First-principles data

formula  symmetry  case  observed  theory  remark  result
In$_{4}$Se$_{3}$S$_{2}$  No. 12  -  -  r2SCAN+rVV10  -  bulk elastic modulus 51 GPa
In$_{4}$Te$_{3}$  No. 58  -  band gap 0.48 eV  HSE06  -  calculated minimum direct band gap 0.52 eV; calculated band gap with SOC 0.47 eV
AgCdInPo3  Cm  (11-2) surface  -  r2SCAN  perhaps lowered by a distortion  specific surface energy 0.3 J m-2
Ge$_{4}$SeS$_{3}$  No. 2  -  -  r2SCAN+D4  -  bulk elastic modulus 27 GPa
GeSb2Se4  R-3m  -  -  vdW-DF-cx  -  crystal density 5.96 g/cc; formation energy ΔE$_{cp}$ relative to the most competing phases -2 meV/atom
Zr3SnO8  P1  -  -  r2SCAN  -  self-trapping energy of the hole polaron 0.67 eV; self-trapped hole level depth 1.76 eV
BiNi$_{2}$SbO$_{6}$  No. 2  -  -  r2SCAN+U+rVV10  -  volume per atom 11 Å^3/atom
Hf2CuAs  P21/m  -  -  r2SCAN+rVV10  -  crystal density 11.96 g/cc; formation energy ΔE$_{cp}$ relative to the most competing phases 7 meV/atom; cohesive energy per atom 5.86 eV atom⁻¹; density of states at the Fermi energy 0.51 per eV per atom